Computed values

| compound | space group | experiment | theory | cell volume per atom [Å3/atom] |
|---|---|---|---|---|
| Ir₂₄Y₈B₅ | Pm3̄m, No. 221 | - | r2SCAN | 15.2 |
| SnCoTi | F4̄3m, No. 216 | volume 17.97 Å³/atom (diffraction) | r2SCAN | 17.4 |
| ErGeSe₃ | R3̄, No. 148 | - | HSE06+D3 | 25.4 |
| PoO₂ (polonium dioxide) | Fm3̄m, No. 225 | volume 15.33 Å³/atom (diffraction) | r2SCAN+rVV10 | 13.4 |
| Ga₂TeSe | P6̄m2, No. 187 | - | r2SCAN+rVV10 | 27.5 |
| V₂BeO₄ | P2₁/c, No. 14 | - | r2SCAN+U | 9.4 |
| Nb₂SnInS₄ | P3̄m1, No. 164 | - | r2SCAN+rVV10 | 20.8 |
| NbAcO₄ | Pnma, No. 62 | - | HSE06 | 14.7 |